DFT results

Compound  Symmetry  Method  Result  experiment
Ca2Ge2Sb  P4/mbm  r2SCAN+rVV10  distance between nearest germanium atoms 2.48 angstrom; minimum Ge–Sb interatomic distance 3.01 angstrom; minimum Ca–Ge interatomic distance 3.08 angstrom  -
Ba2SrMgO  P4/mmm  r2SCAN+rVV10  modulus of the strontium nuclear quadrupole coupling e²Qq/h 101 MHz; highest nuclear quadrupole resonance frequency of strontium 16.8 MHz; Mg-site Vzz 0.85 ×10²¹ V/m²; magnesium electric field gradient (EFG) asymmetry parameter 0.00; modulus of the magnesium nuclear quadrupole coupling e²Qq/h 4.11 MHz; highest nuclear quadrupole resonance frequency of magnesium 1.23 MHz  -
intermetallic WFe5  F-43m, No. 216  DFT (r2SCAN)  enthalpy of formation 0.17 eV/atom  -
Ba2FFeO3  P4/nmm, No. 129  r2SCAN+U  linear pressure coefficient of Eg -2.1 meV/GPa; computed derivative of the band gap with respect to ln V 0.19 eV; computed change in the smallest direct energy gap per unit volumetric strain 0.06 eV; normalized volume derivative of the magnetic moment, (V/M)(dM/dV) 0.09; hydrostatic bulk modulus 92.7 GPa  -
ordered Ag2In0.5Ga0.5  Cmcm, No. 63  DFT (r2SCAN)  per-atom electron population of the occupied Ga(4s) states 1.3; centre of gravity of the occupied Ga 4s states with respect to the Fermi energy -6.47 eV; per-atom electron population of the occupied Ga(4p) states 2.4; centre of gravity of the occupied Ga 4p states with respect to the Fermi energy -3.91 eV  -
zirconium cobalt silicide ZrCoSi  P4/nmm, No. 129  DFT (r2SCAN)  enthalpy of formation -0.80 eV/atom  -
CaMoO4  C2/m  GW (G0W0@r2SCAN)  computed direct band gap 6.89 eV; spectral weight of the quasiparticle peak at the VBM 0.76; quasiparticle renormalization factor Z at the CBM 0.81; computed E_gap with SO coupling 6.89 eV; computed direct gap Eg,dir with spin-orbit coupling included 6.89 eV  CaMoO4 (I41/a): band gap = 4.76 eV (single crystal, optical absorption edge); CaMoO4 (tetragonal scheelite, I41/a): band gap = 4.5 eV (single crystal, optical absorption)
intermetallic Sc5ZrAl6  Immm, No. 71  DFT (r2SCAN)  volume-normalised absorption cross-section of a small spherical particle in water over 400–700 nm 14 μm²/μm³; volume-normalised absorption cross-section of a small spherical particle in water over 700–1350 nm 3.6 μm²/μm³  -